When KB5O7(OH)2 [P2_1/c, #14] is calculated with r²SCAN, the electronic dielectric permittivity εel (r2SCAN meta-GGA) is 2.38.
When CaCl2 [Pbca, #61] is calculated with r²SCAN, the electronic dielectric permittivity εel (r2SCAN meta-GGA) is 2.97.
We ran r²SCAN on Li2Pd3O7 [C2/m, #12] and found that its electronic dielectric permittivity εel (r2SCAN meta-GGA) is 7.24.
We ran r²SCAN on LiLuTe2 [P-3m1, #164] and found that its electronic dielectric permittivity εel (r2SCAN meta-GGA) is 7.91.
In the lab, LuF3 (Pnma) shows an electronic permittivity of 2.453 (along c, 295 K, polarized infrared reflectance). When LuF3 [R-3, #148] is calculated with r²SCAN, the electronic dielectric permittivity εel (r2SCAN meta-GGA) is 2.01.
We ran r²SCAN on CsAg3S2 [C2/m] and found that its electronic dielectric permittivity εel (r2SCAN meta-GGA) is 6.49.
When BaCuSF [Cmcm, #63] is calculated with r²SCAN, the electronic dielectric permittivity εel (r2SCAN meta-GGA) is 4.69.
Measurements on BaTiO3 (P4mm) find an electronic permittivity of 5.8 (square of refractive index). When rhombohedral BaTiO3 is calculated with r²SCAN, the electronic dielectric permittivity εel (r2SCAN meta-GGA) is 5.24.